Relaxed structures from a DFT study of interstitial Ru in Si2CN4 (Aea2)

They can include metastable forms and reference structures, such as a clean host or a free molecule. Learned potentials proposed many of the starting structures, and made any amorphous part.

A periodic cell (C24N96RuSi48), relaxed in r2SCAN with forces of up to 0.15 eV/Å left:
169
Lattice="0 -13.9259 0 0 0 -14.5487 10.9346 -6.963 -7.2743" pbc="T T T"
N 10.784 -8.164 -21.57
N 10.212 -17.122 -21.082
Si 7.648 -18.118 -19.405
Si 10.354 -16.748 -19.413
Si 8.746 -9.837 -19.404
N 10.663 -15.064 -19.191
C 8.25 -7.01 -19.156
N 8.017 -5.826 -19.154
N 8.501 -8.191 -19.1
N 8.86 -17.133 -18.651
N 7.499 -10.756 -18.647
N 10.24 -10.318 -18.648
Si 8.707 -16.789 -16.965
Si 7.649 -11.13 -16.968
Si 10.422 -9.863 -16.987
Si 4.914 -9.781 -16.982
Si 5.965 -4.156 -16.972
N 5.322 -8.159 -16.771
N 10.843 -8.231 -16.811
C 5.433 -6.96 -16.753
N 8.365 -15.154 -16.7
C 8.178 -13.963 -16.742
N 8.002 -12.769 -16.733
N 5.553 -5.761 -16.687
N 7.486 -17.75 -16.222
N 10.219 -17.176 -16.22
N 6.144 -10.732 -16.224
N 8.908 -10.193 -16.233
N 3.402 -10.11 -16.219
N 4.776 -3.134 -16.244
Si 4.946 -16.66 -14.577
Si 8.745 -9.812 -14.558
Si 7.61 -18.104 -14.539
Si 10.366 -16.805 -14.545
Si 0.536 -11.098 -14.543
Si 5.96 -11.042 -14.536
Si 3.248 -9.646 -14.547
Si 2.281 -4.106 -14.539
N 5.421 -15.059 -14.355
N 2.892 -8.025 -14.376
N 10.722 -15.171 -14.292
C 0.032 -13.932 -14.303
C 5.476 -13.854 -14.331
N 8.443 -8.168 -14.339
C 8.17 -6.993 -14.313
N 0.221 -12.741 -14.248
N 5.538 -12.653 -14.247
N 7.916 -5.815 -14.244
N 2.893 -5.629 -14.118
N 6.11 -17.672 -13.806
N 8.853 -17.16 -13.798
N 7.501 -10.739 -13.804
N 2.028 -10.648 -13.802
N 10.254 -10.209 -13.806
N 4.768 -10.045 -13.802
C 2.913 -6.895 -13.846
N 0.715 -3.804 -13.82
N 3.404 -2.978 -13.828
Si 0.594 -4.164 -12.159
Si 8.67 -16.801 -12.124
Si 7.628 -11.121 -12.129
Si 2.209 -10.977 -12.13
Si 10.409 -9.844 -12.126
Si 4.94 -9.619 -12.129
Si 5.881 -4.125 -12.136
Si 3.28 -2.65 -12.143
C 0.209 -7.006 -11.956
C 4.843 -6.887 -11.961
Ru 3.027 -5.859 -12.035
N 8.277 -15.172 -11.855
C 8.107 -13.974 -11.898
C 2.726 -13.789 -11.864
N 7.928 -12.779 -11.885
N 10.776 -8.213 -11.876
N 5.407 -8.017 -11.901
C 10.932 -7.018 -11.898
N 0.736 -5.888 -11.943
N 5.116 -5.626 -11.921
N 2.831 -14.991 -11.813
N 2.613 -12.593 -11.843
N 7.445 -17.805 -11.401
N 10.197 -17.161 -11.382
N 4.789 -16.92 -11.378
N 0.677 -10.677 -11.376
N 6.131 -10.67 -11.386
N 8.895 -10.209 -11.381
N 3.402 -9.998 -11.364
N 2.082 -3.687 -11.39
N 2.8 -5.743 -9.803
Si 7.616 -18.124 -9.716
Si 10.363 -16.785 -9.71
Si 4.944 -16.668 -9.683
Si 0.523 -11.133 -9.72
Si 5.978 -11.054 -9.722
Si 8.744 -9.818 -9.713
Si 3.247 -9.745 -9.675
Si 2.249 -4.099 -9.713
C 2.826 -6.951 -9.565
C 0.043 -0.066 -9.557
N 10.707 -15.151 -9.464
C 10.924 -13.966 -9.457
N 0.192 -12.792 -9.54
N 5.565 -12.677 -9.481
N 8.412 -8.186 -9.457
C 8.165 -7.007 -9.47
C 5.437 -13.872 -9.425
N 7.927 -5.825 -9.408
N 5.303 -15.066 -9.297
N 2.862 -8.117 -9.271
N 6.123 -17.699 -8.959
N 8.85 -17.164 -8.968
N 7.501 -10.753 -8.955
N 2.028 -10.743 -8.957
N 10.256 -10.182 -8.952
N 0.718 -3.87 -8.961
N 4.769 -10.096 -8.942
N 3.424 -3.141 -8.934
Si 8.696 -16.783 -7.297
Si 2.184 -11.118 -7.281
Si 7.662 -11.128 -7.284
Si 4.924 -9.782 -7.258
Si 10.417 -9.795 -7.286
Si 0.549 -4.202 -7.271
Si 5.968 -4.152 -7.286
Si 3.256 -2.816 -7.249
N 8.305 -15.155 -7.051
C 8.168 -13.957 -7.067
C 2.71 -13.94 -7.027
N 8.035 -12.758 -7.02
N 2.567 -12.745 -7.05
C 0.003 -7.025 -7.048
C 5.428 -6.969 -7.023
N 0.231 -5.84 -7.03
N 5.544 -5.769 -7.046
N 2.848 -15.136 -6.946
N 5.304 -8.166 -6.938
N 7.49 -17.755 -6.533
N 0.667 -10.787 -6.524
N 6.147 -10.763 -6.531
N 3.404 -10.162 -6.524
N 8.899 -10.171 -6.535
N 2.058 -3.828 -6.527
N 4.776 -3.168 -6.521
Si 5.987 -11.123 -4.854
Si 4.936 -16.757 -4.843
Si 0.505 -11.151 -4.846
Si 3.239 -9.811 -4.846
Si 2.213 -4.175 -4.844
C 5.475 -13.947 -4.606
N 0.158 -12.785 -4.592
N 5.628 -12.752 -4.601
N 2.878 -8.184 -4.582
C 2.744 -6.988 -4.607
N 2.612 -5.79 -4.578
N 5.328 -15.142 -4.55
N 6.139 -17.75 -4.106
N 2.014 -10.767 -4.095
N 4.756 -10.176 -4.106
N 0.696 -3.839 -4.093
N 3.414 -3.181 -4.109
Si 2.194 -11.096 -2.409
Si 0.551 -4.19 -2.409
Si 3.253 -2.809 -2.437
N 2.836 -15.119 -2.186
C 2.715 -13.918 -2.193
N 2.59 -12.72 -2.144
N 0.198 -5.816 -2.12
N 0.664 -10.763 -1.677
N 2.071 -3.812 -1.674

A periodic cell (C24N96RuSi48, charge -2), relaxed in r2SCAN:
169
Lattice="0 -13.9259 0 0 0 -14.5487 10.9346 -6.963 -7.2743" pbc="T T T"
N 10.704 -8.204 -21.551
C 10.928 -7.019 -21.597
N 10.269 -17.171 -21.065
Si 7.684 -18.033 -19.419
Si 10.424 -16.753 -19.413
Si 8.712 -9.809 -19.434
N 8.378 -8.148 -19.268
C 8.217 -6.95 -19.254
N 8.065 -5.752 -19.19
N 10.847 -15.141 -19.121
N 6.176 -17.67 -18.655
N 10.242 -10.149 -18.667
N 8.912 -17.091 -18.646
N 7.492 -10.716 -18.64
Si 8.742 -16.719 -16.98
Si 7.654 -11.089 -16.984
Si 4.928 -9.758 -16.983
Si 10.4 -9.787 -16.993
Si 6.009 -4.108 -16.992
C 10.916 -6.962 -16.751
N 8.372 -15.094 -16.71
C 8.201 -13.9 -16.736
N 8.053 -12.706 -16.68
N 10.783 -8.16 -16.721
N 5.282 -8.124 -16.693
C 5.463 -6.932 -16.742
N 5.642 -5.74 -16.726
N 7.517 -17.677 -16.22
N 10.256 -17.087 -16.225
N 6.153 -10.706 -16.22
N 3.415 -10.124 -16.223
N 8.888 -10.125 -16.231
N 4.789 -3.155 -16.222
Si 10.402 -16.729 -14.551
Si 0.541 -11.152 -14.551
Si 5.999 -11.068 -14.551
Si 8.736 -9.759 -14.559
Si 2.22 -4.132 -14.555
Si 7.664 -18.035 -14.544
Si 4.936 -16.716 -14.547
Si 3.259 -9.779 -14.546
N 5.291 -15.084 -14.294
N 10.776 -15.102 -14.284
C 5.461 -13.89 -14.321
C 10.933 -13.908 -14.311
N 0.221 -12.797 -14.31
N 5.628 -12.697 -14.291
N 2.857 -8.158 -14.275
N 8.376 -8.125 -14.304
C 2.731 -6.959 -14.32
C 8.203 -6.932 -14.322
N 2.608 -5.76 -14.305
N 8.032 -5.74 -14.282
N 6.158 -17.667 -13.784
N 8.887 -17.073 -13.799
N 2.06 -10.773 -13.804
N 7.515 -10.711 -13.809
N 4.778 -10.109 -13.798
N 10.246 -10.125 -13.801
N 0.702 -3.798 -13.809
N 3.432 -3.17 -13.787
Si 8.732 -16.721 -12.117
Si 2.213 -11.114 -12.123
Si 7.668 -11.078 -12.131
Si 4.944 -9.756 -12.116
Si 10.409 -9.778 -12.118
Si 0.535 -4.157 -12.133
Si 5.993 -4.09 -12.097
Si 3.274 -2.809 -12.103
N 2.824 -15.13 -11.854
N 8.355 -15.098 -11.853
C 2.714 -13.93 -11.872
C 8.207 -13.901 -11.909
N 8.082 -12.704 -11.929
N 10.795 -8.15 -11.869
N 5.264 -8.107 -11.873
C 0.017 -6.979 -11.903
C 5.426 -6.912 -11.889
N 0.147 -5.779 -11.876
N 5.576 -5.714 -11.852
N 2.571 -12.736 -11.843
N 7.524 -17.698 -11.371
N 10.247 -17.095 -11.381
N 0.697 -10.763 -11.377
N 6.171 -10.702 -11.384
N 3.426 -10.141 -11.381
N 8.898 -10.133 -11.368
N 2.058 -3.811 -11.381
N 4.803 -3.084 -11.349
N 5.589 -12.855 -9.789
Si 7.693 -18.067 -9.69
Si 10.417 -16.745 -9.7
Si 5.981 -11.236 -9.728
Si 0.526 -11.108 -9.705
Si 3.275 -9.818 -9.696
Si 8.701 -9.819 -9.678
Si 2.211 -4.164 -9.702
Si 4.973 -16.658 -9.639
N 10.898 -15.138 -9.505
C 2.716 -6.995 -9.458
C 8.223 -6.977 -9.465
N 8.116 -5.774 -9.475
N 0.108 -12.727 -9.445
N 2.878 -8.189 -9.434
N 8.341 -8.178 -9.404
N 2.547 -5.8 -9.424
N 5.324 -15.132 -9.076
N 6.163 -17.757 -8.968
N 8.904 -17.076 -8.954
C 5.582 -13.848 -8.969
N 2.041 -10.779 -8.953
N 7.503 -10.816 -8.957
N 4.777 -10.204 -8.96
N 10.245 -10.164 -8.961
N 0.684 -3.79 -8.963
N 3.421 -3.198 -8.966
Si 8.783 -16.635 -7.27
Si 7.596 -11.23 -7.269
Si 2.185 -11.136 -7.276
Si 4.92 -9.792 -7.295
Si 10.374 -9.844 -7.279
Si 6.051 -4.164 -7.284
Si 0.529 -4.124 -7.281
Si 3.296 -2.853 -7.293
Ru 5.901 -14.295 -7.063
N 5.136 -8.123 -7.088
C 5.502 -6.975 -7.073
N 3.026 -15.125 -6.993
N 8.807 -14.969 -7.037
C 7.818 -14.15 -7.037
C 2.744 -13.95 -7.031
N 2.434 -12.785 -7.009
N 0.158 -5.751 -7.003
N 5.869 -5.827 -7.007
N 7.612 -12.864 -6.931
N 7.532 -17.613 -6.529
N 0.676 -10.735 -6.527
N 6.153 -10.652 -6.503
N 8.888 -10.284 -6.533
N 3.409 -10.189 -6.529
N 2.033 -3.752 -6.532
N 4.754 -3.327 -6.528
C 5.571 -13.807 -5.151
Si 4.981 -16.664 -4.904
N 5.386 -15.069 -4.855
Si 0.529 -11.094 -4.852
Si 5.966 -11.145 -4.85
Si 3.267 -9.78 -4.863
Si 2.233 -4.112 -4.858
C 2.733 -6.947 -4.657
C 0.01 -13.917 -4.615
N 0.159 -12.722 -4.578
N 2.858 -8.146 -4.646
N 2.603 -5.748 -4.615
N 5.576 -12.722 -4.453
N 2.041 -10.735 -4.102
N 4.772 -10.095 -4.1
N 0.706 -3.777 -4.106
N 3.451 -3.142 -4.117
Si 2.209 -11.101 -2.43
Si 0.545 -4.147 -2.432
Si 3.284 -2.798 -2.445
C 2.761 -13.912 -2.196
N 2.602 -12.719 -2.168
C 0.06 -6.975 -2.215
N 0.188 -5.776 -2.165
N 2.9 -15.108 -2.148
N 0.689 -10.774 -1.679
N 2.064 -3.772 -1.685

A periodic cell (C24N96RuSi48, charge -4), relaxed in r2SCAN:
169
Lattice="0 -13.9259 0 0 0 -14.5487 10.9346 -6.963 -7.2743" pbc="T T T"
N 10.269 -17.119 -21.087
Si 7.67 -18.035 -19.406
Si 10.447 -16.782 -19.417
Si 8.778 -9.732 -19.413
C 8.228 -6.926 -19.16
N 8.012 -5.741 -19.16
N 10.797 -15.143 -19.143
C 10.933 -13.944 -19.137
N 8.411 -8.115 -19.078
N 8.909 -17.104 -18.656
N 7.54 -10.702 -18.67
N 10.262 -10.137 -18.64
Si 8.746 -16.752 -16.98
Si 7.673 -11.106 -16.995
Si 4.948 -9.822 -16.954
Si 10.407 -9.782 -16.969
Si 5.984 -4.139 -16.965
C 8.234 -13.927 -16.774
N 8.112 -12.73 -16.803
C 5.513 -6.991 -16.755
N 8.388 -15.122 -16.709
N 5.35 -8.185 -16.725
N 10.769 -8.158 -16.678
N 5.69 -5.797 -16.74
C 2.715 -13.844 -16.252
N 7.527 -17.723 -16.237
N 10.264 -17.112 -16.234
N 6.172 -10.79 -16.233
N 3.435 -10.162 -16.228
N 8.886 -10.147 -16.225
N 4.766 -3.218 -16.22
Si 7.658 -18.07 -14.554
Si 10.409 -16.749 -14.562
Si 5.926 -11.293 -14.559
Si 0.542 -11.232 -14.557
Si 2.166 -4.242 -14.558
Si 4.873 -16.734 -14.531
Si 3.277 -9.86 -14.537
Si 8.681 -9.826 -14.547
Ru 2.741 -14.458 -14.37
C 0.779 -13.893 -14.359
N 5.513 -12.855 -14.387
C 2.659 -7.07 -14.358
N 2.316 -5.922 -14.433
N 10.749 -15.106 -14.307
C 4.705 -13.874 -14.334
C 10.921 -13.913 -14.313
N 0.052 -12.803 -14.33
N 8.294 -8.191 -14.285
C 8.167 -6.989 -14.326
N 8.04 -5.789 -14.312
N 0.328 -1.211 -14.34
N 5.09 -15.137 -14.225
N 2.983 -8.222 -14.231
N 6.168 -17.704 -13.807
N 8.907 -17.131 -13.804
N 2.049 -10.783 -13.8
N 7.489 -10.829 -13.814
N 4.81 -10.167 -13.805
N 10.223 -10.134 -13.804
N 0.65 -3.875 -13.803
N 3.465 -3.491 -13.75
C 2.706 -13.914 -12.436
Si 3.226 -2.794 -12.166
Si 8.732 -16.754 -12.13
Si 2.239 -11.263 -12.141
Si 7.663 -11.124 -12.132
Si 4.929 -9.812 -12.143
Si 10.39 -9.754 -12.131
Si 0.535 -4.165 -12.127
Si 5.978 -4.139 -12.141
C 10.921 -20.854 -11.929
N 2.832 -15.144 -11.938
N 8.367 -15.123 -11.889
C 8.203 -13.93 -11.887
N 10.735 -8.12 -11.896
C 5.486 -6.985 -11.902
N 5.658 -5.79 -11.892
N 8.068 -12.735 -11.803
N 5.325 -8.18 -11.846
N 0.126 -5.784 -11.783
N 2.581 -12.824 -11.718
N 7.507 -17.708 -11.378
N 10.244 -17.096 -11.373
N 0.711 -10.777 -11.376
N 6.164 -10.757 -11.366
N 3.423 -10.167 -11.388
N 8.879 -10.127 -11.387
N 2.039 -3.829 -11.362
N 4.76 -3.208 -11.37
Si 7.666 -18.038 -9.698
Si 4.911 -16.728 -9.726
Si 10.435 -16.748 -9.686
Si 0.56 -11.127 -9.716
Si 6.024 -11.101 -9.693
Si 3.278 -9.801 -9.733
Si 8.759 -9.753 -9.701
Si 2.2 -4.146 -9.702
N 10.768 -15.1 -9.452
C 5.471 -13.913 -9.454
C 10.891 -13.9 -9.509
N 8.346 -8.129 -9.468
C 2.744 -6.969 -9.452
C 8.197 -6.933 -9.47
N 5.291 -15.104 -9.426
C 0.007 -13.927 -9.43
N 0.145 -12.731 -9.36
N 5.682 -12.727 -9.389
N 2.919 -8.162 -9.447
N 2.572 -5.775 -9.382
N 8.012 -5.743 -9.435
N 6.151 -17.671 -8.95
N 8.888 -17.071 -8.956
N 4.793 -10.14 -8.951
N 10.262 -10.089 -8.953
N 2.058 -10.732 -8.943
N 7.537 -10.712 -8.947
N 0.687 -3.783 -8.934
N 3.418 -3.183 -8.937
Si 8.774 -16.72 -7.272
Si 2.222 -11.076 -7.274
Si 7.748 -11.029 -7.268
Si 4.961 -9.763 -7.284
Si 10.55 -9.624 -7.273
Si 0.525 -4.126 -7.261
Si 6.003 -4.095 -7.276
Si 3.262 -2.804 -7.273
C 5.49 -6.93 -7.058
N 2.895 -15.097 -7.022
N 8.416 -15.066 -7.029
C 2.742 -13.901 -7.043
C 8.274 -13.867 -7.04
N 2.591 -12.706 -7.004
N 8.132 -12.667 -6.995
N 5.328 -8.125 -7.044
N 0.163 -5.758 -6.986
N 5.649 -5.735 -7.016
N 7.511 -17.648 -6.528
N 0.711 -10.709 -6.527
N 6.202 -10.7 -6.534
N 3.452 -10.122 -6.523
N 8.945 -10.014 -6.548
N 2.034 -3.747 -6.511
N 4.77 -3.162 -6.513
Si 6.029 -11.077 -4.861
Si 4.92 -16.723 -4.827
Si 0.554 -11.07 -4.845
Si 3.282 -9.764 -4.838
Si 2.205 -4.094 -4.825
N 0.134 -12.697 -4.668
N 5.345 -15.099 -4.624
C 5.498 -13.905 -4.639
N 5.69 -12.715 -4.635
N 2.968 -8.112 -4.617
C 2.762 -6.924 -4.627
N 2.562 -5.736 -4.593
N 6.156 -17.69 -4.098
N 2.041 -10.676 -4.099
N 4.8 -10.135 -4.104
N 0.679 -3.743 -4.107
N 3.418 -3.146 -4.08
N 2.573 -12.799 -2.45
Si 2.222 -11.2 -2.423
Si 0.524 -4.11 -2.422
Si 3.235 -2.726 -2.368
N 0.063 -5.737 -2.251
N 2.859 -15.095 -2.103
N 0.702 -10.741 -1.683
N 2.044 -3.833 -1.686

A periodic cell (C24N96RuSi48, charge -3, atomic moments summing to 0.8 μB), relaxed in r2SCAN:
169
Lattice="0 -13.9259 0 0 0 -14.5487 10.9346 -6.963 -7.2743" pbc="T T T"
N 10.264 -17.145 -21.09
Si 7.66 -18.046 -19.41
Si 10.433 -16.798 -19.417
Si 8.771 -9.745 -19.414
C 8.219 -6.937 -19.166
N 8 -5.753 -19.167
N 10.789 -15.162 -19.149
C 10.931 -13.964 -19.134
N 8.411 -8.125 -19.087
N 8.898 -17.114 -18.658
N 7.534 -10.714 -18.674
N 10.26 -10.154 -18.648
Si 8.738 -16.757 -16.983
Si 7.669 -11.11 -16.998
Si 4.934 -9.824 -16.963
Si 10.405 -9.792 -16.976
Si 5.982 -4.149 -16.972
C 8.218 -13.933 -16.775
N 8.089 -12.736 -16.797
C 5.478 -6.992 -16.753
N 8.37 -15.129 -16.713
N 5.298 -8.183 -16.713
N 10.772 -8.169 -16.692
N 5.666 -5.799 -16.744
C 2.706 -13.886 -16.286
N 7.517 -17.725 -16.236
N 10.256 -17.115 -16.237
N 6.166 -10.781 -16.238
N 3.428 -10.202 -16.233
N 8.886 -10.155 -16.23
N 4.764 -3.217 -16.225
Si 7.65 -18.072 -14.554
Si 10.402 -16.754 -14.565
Si 0.531 -11.25 -14.558
Si 5.934 -11.244 -14.562
Si 8.689 -9.818 -14.554
Si 2.173 -4.247 -14.557
Si 4.877 -16.731 -14.543
Si 3.254 -9.878 -14.549
N 5.516 -12.816 -14.373
N 2.465 -5.894 -14.365
N 10.75 -15.117 -14.307
Ru 2.75 -14.37 -14.335
C 0.729 -13.947 -14.346
C 4.771 -13.858 -14.33
C 10.921 -13.924 -14.318
N 0.059 -12.833 -14.335
N 2.858 -8.262 -14.274
N 8.311 -8.183 -14.292
C 2.667 -7.078 -14.35
C 8.162 -6.985 -14.323
N 8.012 -5.788 -14.297
N 0.328 -1.26 -14.319
N 5.078 -15.12 -14.24
N 6.154 -17.687 -13.807
N 8.896 -17.13 -13.807
N 2.05 -10.835 -13.806
N 7.486 -10.81 -13.816
N 4.795 -10.147 -13.813
N 10.221 -10.147 -13.805
N 0.649 -3.917 -13.808
N 3.424 -3.386 -13.779
C 2.709 -13.916 -12.365
Si 3.218 -2.799 -12.154
Si 8.729 -16.75 -12.132
Si 2.233 -11.244 -12.13
Si 7.657 -11.115 -12.134
Si 4.92 -9.797 -12.146
Si 10.392 -9.77 -12.133
Si 0.529 -4.19 -12.124
Si 5.976 -4.128 -12.138
C 10.927 -20.873 -11.928
N 2.824 -15.143 -11.918
N 8.371 -15.118 -11.893
C 8.199 -13.925 -11.893
N 5.298 -8.161 -11.86
N 10.764 -8.142 -11.896
C 5.467 -6.967 -11.906
N 5.642 -5.773 -11.89
N 8.051 -12.731 -11.817
N 0.131 -5.805 -11.772
N 2.595 -12.807 -11.704
N 7.5 -17.698 -11.38
N 10.24 -17.109 -11.378
N 0.703 -10.788 -11.377
N 6.155 -10.743 -11.374
N 3.414 -10.156 -11.391
N 8.878 -10.128 -11.387
N 2.038 -3.835 -11.37
N 4.752 -3.195 -11.376
Si 7.659 -18.043 -9.701
Si 10.43 -16.77 -9.692
Si 4.909 -16.726 -9.723
Si 0.548 -11.134 -9.712
Si 6.016 -11.096 -9.7
Si 3.267 -9.798 -9.729
Si 8.759 -9.76 -9.703
Si 2.198 -4.151 -9.703
C 5.463 -13.91 -9.463
C 10.904 -13.93 -9.498
N 8.369 -8.132 -9.46
C 2.739 -6.97 -9.451
C 8.2 -6.939 -9.472
N 5.28 -15.101 -9.432
N 10.785 -15.129 -9.449
N 0.142 -12.742 -9.367
N 5.674 -12.724 -9.408
N 2.904 -8.164 -9.442
N 2.577 -5.775 -9.387
N 8.003 -5.75 -9.444
C 0.004 -0.012 -9.438
N 6.144 -17.675 -8.954
N 8.887 -17.086 -8.958
N 7.529 -10.714 -8.953
N 4.785 -10.138 -8.957
N 10.263 -10.111 -8.953
N 2.049 -10.738 -8.947
N 0.684 -3.795 -8.941
N 3.412 -3.182 -8.943
Si 8.767 -16.729 -7.276
Si 2.215 -11.087 -7.278
Si 7.735 -11.042 -7.275
Si 4.952 -9.764 -7.288
Si 10.537 -9.679 -7.271
Si 0.521 -4.138 -7.268
Si 5.994 -4.1 -7.28
Si 3.254 -2.809 -7.275
C 5.476 -6.932 -7.06
N 2.883 -15.106 -7.017
N 8.427 -15.076 -7.026
C 2.734 -13.91 -7.042
C 8.271 -13.878 -7.043
N 2.586 -12.715 -7.006
N 8.117 -12.679 -7.005
N 5.312 -8.127 -7.042
N 0.162 -5.769 -6.994
N 5.637 -5.738 -7.021
N 7.504 -17.655 -6.531
N 0.702 -10.723 -6.535
N 6.195 -10.704 -6.54
N 3.443 -10.13 -6.528
N 8.941 -10.036 -6.549
N 2.031 -3.762 -6.517
N 4.762 -3.166 -6.515
Si 0.543 -11.087 -4.856
Si 6.022 -11.082 -4.868
Si 4.914 -16.726 -4.831
Si 3.271 -9.777 -4.844
Si 2.199 -4.112 -4.834
N 0.13 -12.714 -4.659
N 5.321 -15.102 -4.603
C 5.484 -13.908 -4.637
N 5.677 -12.719 -4.64
N 2.941 -8.13 -4.614
C 2.755 -6.939 -4.63
N 2.575 -5.747 -4.598
N 6.147 -17.694 -4.102
N 2.036 -10.705 -4.106
N 4.791 -10.142 -4.11
N 0.673 -3.773 -4.109
N 3.405 -3.149 -4.083
N 2.565 -12.826 -2.441
Si 2.212 -11.215 -2.437
Si 0.519 -4.14 -2.426
Si 3.23 -2.77 -2.377
N 0.077 -5.766 -2.225
N 2.841 -15.143 -2.025
N 0.695 -10.777 -1.686
N 2.042 -3.859 -1.687

A periodic cell (C24N96RuSi48, charge -1, atomic moments summing to 1 μB), relaxed in r2SCAN:
169
Lattice="0 -13.9259 0 0 0 -14.5487 10.9346 -6.963 -7.2743" pbc="T T T"
N 10.765 -8.169 -21.571
C 10.913 -6.973 -21.6
N 10.226 -17.099 -21.09
C 7.86 -6.938 -19.467
Si 7.666 -18.143 -19.413
Si 10.368 -16.752 -19.409
Si 8.752 -9.762 -19.395
N 10.778 -15.129 -19.151
N 8.365 -8.145 -19.222
N 8.16 -5.771 -19.046
N 8.852 -17.078 -18.675
N 7.52 -10.762 -18.652
N 10.26 -10.153 -18.645
Si 8.707 -16.756 -17.001
Si 7.659 -11.117 -16.979
Si 4.921 -9.777 -16.969
Si 10.397 -9.784 -16.976
Si 5.986 -4.151 -17.004
N 8.333 -15.133 -16.692
C 8.175 -13.939 -16.728
N 8.014 -12.744 -16.696
N 5.309 -8.16 -16.689
N 10.747 -8.158 -16.7
C 5.447 -6.962 -16.745
C 10.913 -6.965 -16.737
N 5.569 -5.764 -16.717
N 7.495 -17.722 -16.236
N 10.223 -17.107 -16.241
N 6.142 -10.752 -16.228
N 8.883 -10.16 -16.227
N 3.402 -10.135 -16.225
N 4.779 -3.17 -16.237
Si 7.658 -18.079 -14.565
Si 4.937 -16.748 -14.563
Si 10.381 -16.744 -14.568
Si 0.503 -11.112 -14.559
Si 5.99 -11.108 -14.554
Si 3.246 -9.786 -14.551
Si 8.729 -9.789 -14.557
Si 2.213 -4.144 -14.564
N 5.318 -15.124 -14.285
N 10.752 -15.119 -14.3
C 5.467 -13.928 -14.314
C 10.919 -13.926 -14.328
N 0.144 -12.742 -14.308
N 5.615 -12.732 -14.278
N 2.88 -8.161 -14.273
N 8.346 -8.165 -14.291
C 2.736 -6.965 -14.318
C 8.196 -6.97 -14.323
N 2.591 -5.769 -14.301
N 8.044 -5.774 -14.286
N 6.145 -17.722 -13.809
N 8.87 -17.103 -13.814
N 2.023 -10.753 -13.812
N 7.506 -10.751 -13.804
N 4.766 -10.144 -13.808
N 10.245 -10.144 -13.808
N 0.709 -3.787 -13.808
N 3.424 -3.175 -13.812
Si 8.717 -16.746 -12.138
Si 2.175 -11.111 -12.136
Si 7.66 -11.102 -12.127
Si 4.917 -9.779 -12.133
Si 10.404 -9.784 -12.134
Si 0.535 -4.151 -12.133
Si 5.989 -4.141 -12.129
Si 3.26 -2.819 -12.136
N 2.871 -15.123 -11.879
N 8.339 -15.119 -11.874
C 2.712 -13.929 -11.905
C 8.181 -13.925 -11.895
N 2.555 -12.734 -11.873
N 8.022 -12.73 -11.855
N 5.278 -8.152 -11.869
N 10.773 -8.157 -11.873
C 0.002 -6.973 -11.909
C 5.441 -6.957 -11.893
C 10.922 -6.961 -11.9
N 0.164 -5.778 -11.884
N 5.601 -5.763 -11.862
N 7.506 -17.714 -11.387
N 10.232 -17.096 -11.386
N 0.663 -10.753 -11.388
N 6.146 -10.732 -11.383
N 3.4 -10.148 -11.394
N 8.889 -10.145 -11.386
N 2.05 -3.793 -11.385
N 4.777 -3.16 -11.389
Si 7.65 -18.049 -9.699
Si 4.926 -16.722 -9.71
Si 10.391 -16.742 -9.707
Si 0.505 -11.115 -9.713
Si 5.985 -11.076 -9.703
Si 3.232 -9.779 -9.722
Si 8.735 -9.761 -9.712
Si 2.201 -4.142 -9.705
N 5.24 -15.077 -9.471
N 10.782 -15.118 -9.452
C 5.431 -13.89 -9.481
N 2.84 -8.162 -9.473
N 8.394 -8.129 -9.496
C 2.702 -6.964 -9.485
C 8.193 -6.94 -9.479
N 2.537 -5.773 -9.456
N 0.162 -12.739 -9.421
N 5.616 -12.699 -9.434
N 8.005 -5.751 -9.428
N 6.161 -17.636 -8.961
N 8.881 -17.09 -8.96
N 2.022 -10.749 -8.965
N 7.505 -10.715 -8.962
N 4.748 -10.127 -8.971
N 10.248 -10.139 -8.963
N 0.688 -3.779 -8.952
N 3.416 -3.173 -8.96
Si 8.697 -16.748 -7.277
Si 2.175 -11.111 -7.288
Si 7.658 -11.079 -7.287
Si 10.413 -9.799 -7.282
Si 4.861 -9.682 -7.312
Si 0.535 -4.146 -7.281
Si 5.956 -4.137 -7.285
Si 3.26 -2.812 -7.282
N 5.318 -5.664 -7.189
C 2.669 -13.932 -7.061
C 8.11 -13.921 -7.061
N 5.061 -8.035 -7.095
N 2.801 -15.128 -7.041
N 8.336 -15.106 -7.031
N 2.524 -12.736 -7.02
N 7.867 -12.738 -7.04
N 0.145 -5.769 -7.019
C 5.623 -6.851 -6.897
N 7.493 -17.725 -6.543
N 0.662 -10.745 -6.537
N 6.175 -10.56 -6.515
N 3.397 -10.164 -6.529
N 8.939 -10.235 -6.514
N 2.05 -3.796 -6.532
N 4.786 -3.076 -6.541
Ru 6.757 -8.178 -5.983
Si 4.944 -16.711 -4.86
Si 0.512 -11.102 -4.861
Si 5.993 -11.056 -4.858
Si 3.247 -9.784 -4.857
Si 2.213 -4.146 -4.857
C 5.451 -13.888 -4.658
N 5.596 -12.692 -4.721
N 0.136 -12.728 -4.593
N 2.859 -8.162 -4.596
C 2.727 -6.963 -4.615
N 2.575 -5.768 -4.561
N 5.298 -15.08 -4.544
N 6.141 -17.703 -4.119
N 2.024 -10.748 -4.107
N 4.744 -10.161 -4.081
N 0.69 -3.786 -4.113
N 3.419 -3.157 -4.114
Si 2.188 -11.104 -2.433
Si 0.532 -4.141 -2.437
Si 3.266 -2.813 -2.438
N 2.88 -15.118 -2.153
C 2.726 -13.923 -2.192
N 2.573 -12.727 -2.168
C 0.002 -6.961 -2.201
N 0.157 -5.765 -2.165
N 0.672 -10.753 -1.687
N 2.048 -3.784 -1.69
